Computed values

- Zr2PbAsTe2 (space group P-4m2): rVV10 (remark: without LO-TO splitting) highest optical phonon frequency at Γ 186 cm⁻¹
- Sr2Nb2O7 (space group Cmc21): SevenNet-0 (machine-learned potential) (remark: without LO-TO splitting) highest optical phonon frequency at Γ 840 cm⁻¹; vs experiment: highest zone-centre phonon = 864.9 cm⁻¹ (300 K, Raman scattering)
- cubic Laves phase NbCo2, +2% biaxial strain in the (001) plane: DFT-HSE06 (remark: without LO-TO splitting) highest optical phonon frequency at Γ 373 cm⁻¹
- Li2Tl2STe3 (space group C2, No. 5), +0.5% biaxial strain in the (001) plane: MACE-MPA-0 (machine-learned potential) (remark: without LO-TO splitting) highest optical phonon frequency at Γ 340 cm⁻¹
- V7Cr (space group I4/mmm, No. 139), +1.5% biaxial strain in the (001) plane: PET-MAD-S 1.6 (machine-learned potential) (remark: without LO-TO splitting) highest optical phonon frequency at Γ 259 cm⁻¹
- Fe2CoIr6 (space group P-31m, No. 162), +4.5% biaxial strain in the (0001) plane, other dimensions held: PET-OMat-S (machine-learned potential) (remark: without LO-TO splitting) highest optical phonon frequency at Γ 249 cm⁻¹
- CoNiHg2 (space group P4/mmm, No. 123): HISS (remark: not the ground state; without LO-TO splitting) highest optical phonon frequency at Γ 176 cm⁻¹
- CaMg5Se6 (space group C2/m, No. 12): DFT-r2SCAN (remark: without LO-TO splitting) highest optical phonon frequency at Γ 318 cm⁻¹
- CaPbC4N4S4 (space group C2, No. 5): PET-OMAD-S (machine-learned potential) (remark: without LO-TO splitting) highest optical phonon frequency at Γ 2040 cm⁻¹
- PbSnO3 (space group R-3, No. 148), on the lattice of CdSnO3: DFT-PBEsol (remark: without LO-TO splitting) highest optical phonon frequency at Γ 650 cm⁻¹
- BaSr2NiO4 (space group C2/c, No. 15), at 2.5 GPa: DFT-HSE06 (remark: without LO-TO splitting) highest optical phonon frequency at Γ 640 cm⁻¹
- MgHg4STe4 (space group I-4m2, No. 119), at 6 GPa: DFT (LDA) (remark: without LO-TO splitting) highest optical phonon frequency at Γ 311 cm⁻¹
- chalcopyrite CuGaTe2: HISS+SOC (remark: without LO-TO splitting) highest optical phonon frequency at Γ 216 cm⁻¹
- CsRbMg2Bi2 (space group P4mm, No. 99): DFT-r2SCAN (remark: without LO-TO splitting) highest optical phonon frequency at Γ 242 cm⁻¹
- Mg3HgSe4 (space group P-43m, No. 215): DFT-r2SCAN (remark: without LO-TO splitting) highest optical phonon frequency at Γ 299 cm⁻¹
- IrGe2 (space group I4/mcm, No. 140): DFT-PBEsol (remark: without LO-TO splitting) highest optical phonon frequency at Γ 264 cm⁻¹